PBEsol gives NbLiO3 [R3m] (remark: without LO-TO splitting) a highest zone-center phonon frequency of 697 cm⁻¹. When NbLiO3 (R-3) is measured, the highest zone-centre phonon is 738 cm⁻¹ (powder, Raman scattering). PBEsol predicts that nickelskutterudite (NiAs3) [Im-3] has a calculated band gap of 0.00 eV. rigid-ion Morse (force field) gives ZrGeSi2O8 [C2/m] a volume of 9.6 Å³ per atom. r2SCAN gives Mo4SSeTe6 [Pm] (-0.75% uniaxial strain parallel to [010]) a hole mass (harmonic mean over directions) of 1.974 m_e. PBE0 gives AlLiCl4 [P-4m2] a calculated smallest direct gap of 3.723 eV. Tersoff (force field) gives GeSi3 [Pmm2] (at a pressure of 4 GPa) a volume of 19.8 Å³ per atom. PBEsol predicts that GaInAsSb [Pmm2] (under biaxial strain of +1.2% in the (100) plane) has a lattice constant a of 4.255 Å, a lattice constant b of 4.379 Å, a lattice constant c of 6.197 Å, a density of 5.482 g/cm³, a mean distance to the nearest neighbour of 2.595 Å and a shortest distance from In to its first shell of neighbours of 2.667 Å. PBE predicts that In4Al3P7 [R3m] has a calculated band gap of 1.19 eV. AM05 gives NaBaF3 [Pm-3m] a hole mass (harmonic mean over directions) of 2.089 m_e. PBE predicts that Ge3SiO8 [P2] (+4.5% uniaxial strain parallel to [100]) has a static dielectric constant of 15.8. PW91 predicts that a sheet of GeBi2Te4 (isotropic in-plane strain of +3%) has a calculated band gap of 0.74 eV. MACE-MPA-0 (machine-learned potential) predicts that HfZr4O10 [R-3m] (at 20 GPa) has a volume of 10.5 Å³ per atom.